Compound  Space group  Case  expt.  Functional  Remark  Computed band-gap energy [eV]
AgAlO₂  #194  -  AgAlO2 (Pna21): band gap 2.95 eV (powder)  r²SCAN0  -  4.01
rock-salt MgSe  Fm-3m  -  MgSe (zincblende, F-43m): band gap 4.0 eV  DFT-HSE06  -  2.67
Ba₂LaSbO₆  #148  -  -  HSE06@PBE  -  5.97
RbN₃  #123  -  -  PBE0  -  5.76
ZnAl₂O₄ spinel  -  uniaxial [001] strain of +2.4%  -  PBEsol+D3  -  3.93
YNi₂P₂  #139  -  -  AM05  -  0.00
MgZnTe2  P-4m2  -4.5% biaxial strain in the (001) plane  -  DFT-HSE06  -  2.53
cubic BAs  #216  -1.6% (111) biaxial strain  unstrained BAs (cubic, F-43m): band gap 1.81 eV  GW (G0W0@PBE)  -  1.66
BiScAl₂N₄  #166  -  -  DFT-PBE  -  0.00
antifluorite Na₂S  -  -2% (001) biaxial strain  -  GW (G0W0@PBE)  -  4.31
marcasite FeS2  Pnnm  -  -  GW (G0W0@LDA)  doubtful: the step to a band edge, which was taken from another method's bands, may not hold here  0.58
zincblende BP  #216  biaxially strained by -4.5% in the (111) plane, cell otherwise fixed  unstrained BP (zincblende, F-43m): band gap 2.1 eV (300 K)  PBEsol+D3(BJ)  -  0.55
rutile SnO₂  #136  -1.5% (001) biaxial strain  SnO2 (P42/mnm): band gap 3.6 eV (n-type)  HSE06@PBE  -  2.89
InTiAlP₃  #156  -  -  DFT-r2SCAN  -  0.00
ordered Ba₀.₅Sr₀.₅  #123  -  -  DFT-PBEsol  -  0.00
altaite (PbTe)  -  -  band gap 0.3 eV (298 K)  DFT-HSE06  -  1.15
ordered Al₀.₇₅In₀.₂₅P  #215  -  -  DFT-PBEsol  -  1.63
rock-salt SrSe  Fm-3m  -  band gap 3.81 eV (NaCl type, single crystal, 2 K, indirect, X conduction band to Γ valence band)  GW (G0W0@PBEsol)  -  3.43
zincblende BeS  #216  P = 9 GPa  BeS (F-43m) at ambient pressure: band gap 5.5 eV  WC  -  2.73
GaBAs₂  #115  -1% (001) biaxial strain  -  PBEsol0  -  1.40
rhombohedral BaTiO₃  -  uniaxial [0001] strain of -1.5%  unstrained BaTiO3 (tetragonal, P4mm): band gap 3.2 eV (approximate)  DFT-HSE06  -  3.62
Ta3HfC4  I4/mmm  -  -  rev-vdW-DF2  -  0.00
CdCl2-type CdBr₂  #166  uniaxial [112̄0] strain of +3%  unstrained CdBr2 (R-3m): band gap 4.5 eV  PBE+D3(BJ)  -  2.64
half-Heusler ScPdSb  F-43m  at 3 GPa  ScPdSb (F-43m) at ambient pressure: band gap 0.23 eV  GW (G0W0@PBE)  -  0.48